- β-SnS (Cmcm): HSE06+D3 volume per atom 22.6 Å³ per atom [measured: SnS (Pnma): volume = 24.31 Å³/atom (diffraction)]
- BeP2O6 (C2/m, No. 12): r2SCAN+rVV10 volume per atom 15.3 Å³ per atom [measured: BeP2O6 (P21/c): volume = 11.51 Å³/atom (diffraction)]
- NbSBr (R3m, No. 160): r2SCAN+D4 volume per atom 21.0 Å³ per atom
- PaCuP2 (P3m1, No. 156): DFT-r2SCAN volume per atom 20.7 Å³ per atom
- CsSn2SbS4 (R-3m, No. 166): r2SCAN+rVV10 volume per atom 26.8 Å³ per atom
- Li2LaSb (Fm-3m): DFT-r2SCAN volume per atom 21.1 Å³ per atom
- NaVO3·H2O (P1, No. 1): r2SCAN+rVV10 volume per atom 10.0 Å³ per atom
- MoO3·H2O (P-1, No. 2): r2SCAN+rVV10 volume per atom 10.8 Å³ per atom
- K3WO3(PO4) (P3m1, No. 156): DFT-r2SCAN volume per atom 16.3 Å³ per atom
- Sr3As12P2 (P21/c, No. 14): r2SCAN+rVV10 volume per atom 25.7 Å³ per atom
- Ti3In4 (P4/mbm, No. 127): DFT-PBEsol volume per atom 20.3 Å³ per atom
- 2H-LiNbS2 (P63/mmc, No. 194): r2SCAN+D3 volume per atom 15.5 Å³ per atom [measured: volume = 15.49 Å³/atom (diffraction)]
- SrCaH2F2 (P21/m, No. 11): optB86b-vdW volume per atom 13.9 Å³ per atom
- Sc2B2O5F2 (Cmmm, No. 65): DFT-r2SCAN volume per atom 12.1 Å³ per atom
- Pb2PoSe (Fd-3m, No. 227): r2SCAN+rVV10 volume per atom 32.4 Å³ per atom
- YCo3B2 (P6/mmm, No. 191): DFT-r2SCAN volume per atom 10.7 Å³ per atom [measured: volume = 11.01 Å³/atom (diffraction)]
- SrAu4Zn (P-6m2, No. 187): r2SCAN+rVV10 volume per atom 20.5 Å³ per atom
- CaMg5Pd2 (Amm2, No. 38): DFT-PBEsol volume per atom 21.1 Å³ per atom
- LiMgIn2 (I4/mmm, No. 139): DFT-r2SCAN volume per atom 21.4 Å³ per atom
- Sc2Te3 (R-3c, No. 167): DFT-HSE06 volume per atom 30.4 Å³ per atom [measured: Sc2Te3 (Fddd): volume = 29.41 Å³/atom (298 K, diffraction)]
- BaGa2O4 (Ama2, No. 40): DFT-r2SCAN volume per atom 15.8 Å³ per atom
- Na2SnO2 (P21/c, No. 14): r2SCAN+rVV10 volume per atom 17.0 Å³ per atom
- NaAgSn2Te3 (R3m): DFT-PBE volume per atom 32.5 Å³ per atom
- LiTi3In2 (P2/m, No. 10): DFT-r2SCAN volume per atom 18.5 Å³ per atom
- LiPbF3 (R3m, No. 160): DFT-r2SCAN volume per atom 12.2 Å³ per atom
- Sc2Cr3O12 (R-3): DFT-r2SCAN volume per atom 17.1 Å³ per atom
- Li2Si2O5 (Ccc2, No. 37): r2SCAN+rVV10 volume per atom 11.2 Å³ per atom [measured: volume = 11.23 Å³/atom (293 K, diffraction)]
- HfS2I2 (C2/m, No. 12): r2SCAN+rVV10 volume per atom 31.1 Å³ per atom
- MgIn2 (Pnma, No. 62): DFT-r2SCAN volume per atom 23.8 Å³ per atom
- TiHg4 (Im-3m, No. 229): DFT-PBEsol volume per atom 26.1 Å³ per atom
- YPd3H (P63/mmc, No. 194): DFT-PBEsol volume per atom 14.1 Å³ per atom
- ThPoO4 (P4/mmm, No. 123): DFT-r2SCAN volume per atom 14.1 Å³ per atom